Q: What does HSE06 give for Ga4AsSb3 (space group I-42m, #121)?
A: The computed band gap is 0.65 eV.
When GaAs0.25Sb0.75 (alloy, F-43m) is measured, the band gap is 0.68 eV (polycrystal, 300 K, optical).

Task: estimate the LAK result for fluorite-type PtSn2 (space group Fm-3m, #225) (remark: doubtful).
Answer: density of states within about 0.4 eV of the Fermi level 0.356 states/eV per atom

Q: What does HSE06 give for PdIn2SnBi (space group P3m1, #156)?
A: The volume is 26.2 Å³/atom.

Task: estimate the HSE06 result for cotunnite HfO2 (space group Pnma).
Answer: computed smallest direct gap 5.012 eV
As measured, HfO2 (monoclinic, P21/c) has a smallest direct gap of 5.61 eV (powder, 300 K, diffuse reflectance).

Task: estimate the r2SCAN+D3(BJ) result for F (fluorine) (space group P63/m, #176) (remark: doubtful: two programs disagree under rVV10).
Answer: computed band gap 4.19 eV

Task: estimate the LDA result for Pt6InAl (space group P4/mmm).
Answer: density of states within about 0.2 eV of the Fermi level 0.740 states/eV per atom

Q: What does GAM give for CuGa3As2Te2 (space group P-4m2, #115) ((110) plane strained biaxially by +1%) (remark: without LO-TO splitting)?
A: The highest zone-center phonon frequency is 233 cm-1.

Q: What does LDA give for BaScZn (space group P4/mmm, #123)?
A: The volume is 26.6 Å³/atom.

Task: estimate the r2SCAN result for CsCl-type barium telluride (under 6 GPa pressure).
Answer: volume 33.4 Å³/atom
Experimentally, BaTe (Fm-3m) at ambient pressure has a volume of 42.62 Å³/atom (diffraction).

Task: estimate the GW (G0W0 from r2SCAN) result for IO2F (iodyl fluoride) (space group Cc, #9).
Answer: computed smallest direct gap 4.061 eV

Task: estimate the r2SCAN+D4 result for Cs2Al2Se3S (space group Pm, #6).
Answer: mean electron effective mass 0.35 m_e

Task: estimate the r2SCAN+D3(BJ) result for BiPTe2IBr (space group Pm).
Answer: lattice constant a 6.722 Å, lattice constant b 4.081 Å, lattice constant c 7.300 Å, density 5.825 g/cm³, mean distance to the nearest neighbour 2.763 Å and mean distance from I to its 3 nearest neighbours 3.247 Å